Formula, Symmetry, System, Functional, Result, experiment
Ta2MoFe, P4/mmm, -, EAM (force field), elastic constant C44 84.90 GPa; Poisson's ratio (Hill average) 0.334; longitudinal speed of sound in a polycrystal 4.471 km/s; transverse speed of sound in a polycrystal 2.235 km/s; elastic Debye temperature 300.1 K, -
CaAsH, R3m, -, PBEsol+D3(BJ), elastic constant C44 41.89 GPa; highest zone-centre vibration of the computed cell 1811 cm⁻¹; Poisson's ratio (Hill average) 0.257; longitudinal speed of sound in a polycrystal 4.841 km/s; transverse speed of sound in a polycrystal 2.770 km/s; elastic Debye temperature 353.3 K, -
FeCoNi2, P4/mmm, -, PET-OMat-S (machine-learned potential), elastic constant C44 131.9 GPa; highest zone-centre vibration of the computed cell 277.5 cm⁻¹; Poisson's ratio (Hill average) 0.290, -
FePdNi4, P-3m1, 1 + 1 superlattice, MACE-MPA-0 (machine-learned potential), elastic constant C44 72.58 GPa; Poisson's ratio (Hill average) 0.320; longitudinal speed of sound in a polycrystal 5.717 km/s; transverse speed of sound in a polycrystal 2.941 km/s; elastic Debye temperature 427.4 K, -
tetragonal BaPtGaGe₂, I4mm, -, MACE-MPA-0 (machine-learned potential), elastic constant C44 40.15 GPa; highest zone-centre vibration of the computed cell 174.3 cm⁻¹; Poisson's ratio (Hill average) 0.294; longitudinal speed of sound in a polycrystal 3.702 km/s; transverse speed of sound in a polycrystal 1.999 km/s; elastic Debye temperature 236.2 K, -
cubic TaCo₂Al, Fm3̄m, -, hybrid DFT (HSE06), elastic constant C44 156.4 GPa; largest spin moment on one atom 1.373 μB; Poisson's ratio (Hill average) 0.234; longitudinal speed of sound in a polycrystal 5.956 km/s; transverse speed of sound in a polycrystal 3.510 km/s; elastic Debye temperature 491.3 K, ordered moment = 0.75 μB (for Co)
tetragonal Ta₄VWMn₂, P4/mmm, "(1,1) superlattice", SevenNet-0 (machine-learned potential), elastic constant C44 28.98 GPa; Poisson's ratio (Hill average) 0.417; longitudinal speed of sound in a polycrystal 4.385 km/s; transverse speed of sound in a polycrystal 1.653 km/s; elastic Debye temperature 225.0 K, -
tetragonal SrAgIn₂Sn, I4mm, -, PET-OMat-S (machine-learned potential), elastic constant C44 19.16 GPa; Poisson's ratio (Hill average) 0.306; longitudinal speed of sound in a polycrystal 3.148 km/s; transverse speed of sound in a polycrystal 1.665 km/s; elastic Debye temperature 182.8 K, -
tetragonal BeHgGe₂As₄, I4̄, -, MACE-MPA-0 (machine-learned potential), elastic constant C44 30.38 GPa; highest zone-centre vibration of the computed cell 460.1 cm⁻¹; Poisson's ratio (Hill average) 0.328; longitudinal speed of sound in a polycrystal 4.010 km/s; transverse speed of sound in a polycrystal 2.029 km/s; elastic Debye temperature 237.1 K, -
hexagonal TiMgGa, P6₃/mmc, -, PET-MAD-S 1.6 (machine-learned potential), elastic constant C44 63.15 GPa; highest zone-centre vibration of the computed cell 342.8 cm⁻¹; Poisson's ratio (Hill average) 0.233; longitudinal speed of sound in a polycrystal 5.886 km/s; transverse speed of sound in a polycrystal 3.473 km/s; elastic Debye temperature 444.8 K, -
tetragonal IrCo₄, I4/m, -, SevenNet-l3i5 (machine-learned potential), elastic constant C44 191.4 GPa; highest zone-centre vibration of the computed cell 243.6 cm⁻¹; Poisson's ratio (Hill average) 0.300; longitudinal speed of sound in a polycrystal 5.353 km/s; transverse speed of sound in a polycrystal 2.860 km/s; elastic Debye temperature 422.1 K, -
tetragonal ZrV₂Mn, P4/mmm, -, MACE-MPA-0 (machine-learned potential), elastic constant C44 41.66 GPa; highest zone-centre vibration of the computed cell 232.6 cm⁻¹; Poisson's ratio (Hill average) 0.379; longitudinal speed of sound in a polycrystal 5.673 km/s; transverse speed of sound in a polycrystal 2.509 km/s; elastic Debye temperature 342.1 K, -
BaLu2O2, I4/mmm, -, SevenNet-0 (machine-learned potential), elastic constant C44 12.11 GPa; highest zone-centre vibration of the computed cell 433.1 cm⁻¹; Poisson's ratio (Hill average) 0.352; longitudinal speed of sound in a polycrystal 3.061 km/s; transverse speed of sound in a polycrystal 1.464 km/s; elastic Debye temperature 169.8 K, -
trigonal NaAgCdSe₂, P3m1, -, PET-OMAD-S (machine-learned potential), elastic constant C44 9.28 GPa; Poisson's ratio (Hill average) 0.333; longitudinal speed of sound in a polycrystal 3.023 km/s; transverse speed of sound in a polycrystal 1.511 km/s; elastic Debye temperature 176.3 K, -
Ti4GeBCP, P-6m2, 2 + 2 superlattice, PET-OMat-S (machine-learned potential), elastic constant C44 126.1 GPa; Poisson's ratio (Hill average) 0.234; longitudinal speed of sound in a polycrystal 7.549 km/s; transverse speed of sound in a polycrystal 4.448 km/s; elastic Debye temperature 616.5 K, -
tetragonal Pd₂Pt₂NiCu₃, P4/mmm, "(2,2) superlattice", EAM (force field), elastic constant C44 77.52 GPa; Poisson's ratio (Hill average) 0.367; longitudinal speed of sound in a polycrystal 4.155 km/s; transverse speed of sound in a polycrystal 1.902 km/s; elastic Debye temperature 271.2 K, -